Task: estimate the SevenNet-l3i5 (machine-learned potential) result for trigonal Ba3ZrTi2O9 (space group P-3m1).
Answer: formation energy -3.13 eV/atom

Q: What does DFT (r2SCAN) give for LaAg5Te4 (space group C2/m)?
A: The formation energy is -0.50 eV/atom.

Q: What does MEAM (force field) give for orthorhombic Cr3Fe (space group Cmcm) (ε_biax = -0.8% in the (001) plane)?
A: The strain energy E_s is 1.783 meV/atom and the average in-plane stress (tensile positive) is -3.064 GPa.

Task: estimate the hybrid DFT (HSE06) result for monoclinic MnFeCo2Pt6 (space group P2_1/m) (remark: not the ground state; doubtful: it includes the strain energy of another functional's geometry).
Answer: formation energy -0.51 eV/atom

Q: What does r²SCANh give for trigonal RbCrVCl6 (space group P-31c) (ε_biax = +1% in the (0001) plane)?
A: The net magnetization is 0.67 Bohr magnetons per atom.

Q: What does GLLB-SC give for hexagonal MgHCl (space group P6_3/mmc) (ε_biax = +0.75% in the (11-20) plane)?
A: The CBM effective mass is 0.49 m_e.

Task: estimate the MACE-MPA-0+D3(BJ) (machine-learned potential) result for orthorhombic Ba6HfSn3O14 (space group Amm2).
Answer: V/N 15.7 Å³ per atom

Task: estimate the DFT-PBEsol result for PdAu (space group R-3m).
Answer: V/N 15.7 Å³ per atom

Q: What does TPSS give for Ag7Al (space group Fmmm)?
A: The computed VBM–CBM gap is 0.00 eV.

Q: What does SCAN+rVV10 give for tetragonal Fe5Co3 (space group I4/mmm) (remark: doubtful: it includes the strain energy of another functional's geometry)?
A: The formation energy is -0.21 eV/atom.

Q: What does B1WC give for Cd6TiO8 (space group Fm-3m)?
A: The computed lowest direct bandgap is 1.439 eV.

Task: estimate the DFT-PBEsol result for α-cristobalite SiO2 (space group P41212).
Answer: V/N 14.9 Å³ per atom
When SiO2 (P41212) is measured, the volume is 14.35 Å³/atom (diffraction).